Computed values

tetragonal Ru5W4Ti (P4/mmm) by LDA -> DOS within ~0.2 eV of E_F 0.860 states/eV per atom
monoclinic Zr2Hf3N5 (C2/m), -3% uniaxial strain along [100], other dimensions held by r2SCAN -> DOS within ~0.2 eV of E_F 0.300 states/eV per atom, E(ε) − E(0) 15.86 meV/atom, uniaxial stress (+ tensile, − compressive) -14.72 GPa
stannite SnMnCu2S4 by PBE -> DOS within ~0.2 eV of E_F 0.138 states/eV per atom, spin polarisation of the electronic states near the Fermi level 20.05 %, largest local spin magnetic moment μ_spin 4.012 Bohr magnetons; vs observed: ordered moment = 4.28 μB (for Mn, at 2 K, by neutron diffraction, on a single crystal)
B3 HfN by LAK -> DOS within ~0.2 eV of E_F 0.289 states/eV per atom, average Fermi velocity 8.015 10⁵ m/s
TaW2S5Se, 2D sheet by r2SCAN+rVV10 -> DOS within ~0.2 eV of E_F 0.306 states/eV per atom
tetragonal SeMoO6 (P4/mmm) by PBEsol+U -> DOS within ~0.2 eV of E_F 0.453 states/eV per atom
tetragonal Al2RuCo (P4/mmm), -3% uniaxial strain along [001] by PBEsol -> DOS within ~0.2 eV of E_F 0.615 states/eV per atom, average Fermi velocity 3.579 10⁵ m/s, E(ε) − E(0) 9.595 meV/atom, uniaxial stress (+ tensile, − compressive) -8.452 GPa
Hg2AgF3 (P-3m1) by PBE -> DOS within ~0.2 eV of E_F 0.258 states/eV per atom